Calculated properties

| Crystal | Space group | Case | Functional | Remark | Atomic volume [Å³/atom] | measured |
|---|---|---|---|---|---|---|
| Cu₂Ir | Cmcm | - | r2SCAN | - | 12.6 | - |
| Ti₃Zn₂Cd | Cmmm | - | HSE06 | - | 16.7 | - |
| HfSn₂ | I4/mcm | - | PBEsol | - | 24.5 | - |
| TiSTe | P6₃mc | - | r2SCAN+rVV10 | - | 23.6 | - |
| Ge₄SSeTe₂ | R3m | - | HISS | - | 25.0 | - |
| Ta₃Pd₂ | I4/mmm | under biaxial strain of +1% in the (001) plane | SevenNet-0 (machine-learned potential) | - | 17.1 | - |
| AuGaSiSe₄ | I4̄ | - | PBEsol | - | 24.2 | - |
| CoMoF₆ | R3̄ | - | PBEsol | not the ground state; doubtful | 13.8 | - |
| Sn₂GeSi | Pmm2 | under biaxial strain of +0.75% in the (001) plane | r2SCAN | - | 28.1 | - |
| AlN (aluminum nitride) | Fm3̄m | - | LDA | - | 8.1 | AlN (P63mc): volume = 10.43 Å³/atom (diffraction) |
| CdHg3ZnSe5 | Imm2 | at 2 GPa | LDA | - | 25.8 | - |
| Ba2Ni2Pt | P-3m1 | - | HSE06 | - | 30.0 | - |
| CsCl-type cadmium oxide | - | - | SevenNet-0 (machine-learned potential) | - | 12.5 | CdO (Fm-3m): volume = 12.94 Å³/atom (diffraction) |
| Rb₂CsKAg₄Se₄ | C2/m | - | HSE06 | - | 30.6 | - |
| delta-Sb₂Te | - | under biaxial strain of +3% in the (0001) plane | rVV10 | - | 34.5 | - |
| MoCu | P21/m | - | EAM (force field) | - | 14.7 | - |
| Ag₂GeSe₂Te | Cmc2₁ | - | PET-OMat-S (machine-learned potential) | - | 28.5 | - |
| Pt₃Se₆S₂ | P1 | - | MACE-MPA-0 (machine-learned potential) | - | 20.5 | - |
| BaSnF₆ (barium hexafluorostannate) | R3̄m | - | PBEsol+D3 | - | 15.0 | - |
| NbV₃Ni₈ | Immm | under biaxial strain of +0.5% in the (001) plane | CHGNet 0.3.0 (machine-learned potential) | - | 12.0 | - |
| In₂Ga₂P₃Sb | Amm2 | - | PBEsol+D3(BJ) | - | 24.0 | - |
| ScNiAl | P6₃/mmc | - | PET-OMat-S (machine-learned potential) | - | 16.0 | - |
| BaHAt | P4/nmm | - | PET-MAD-S 1.6 (machine-learned potential) | - | 31.6 | - |
| LiZnN (lithium zinc nitride) | F4̄3m | - | LDA | - | 9.2 | volume = 9.67 Å³/atom (diffraction) |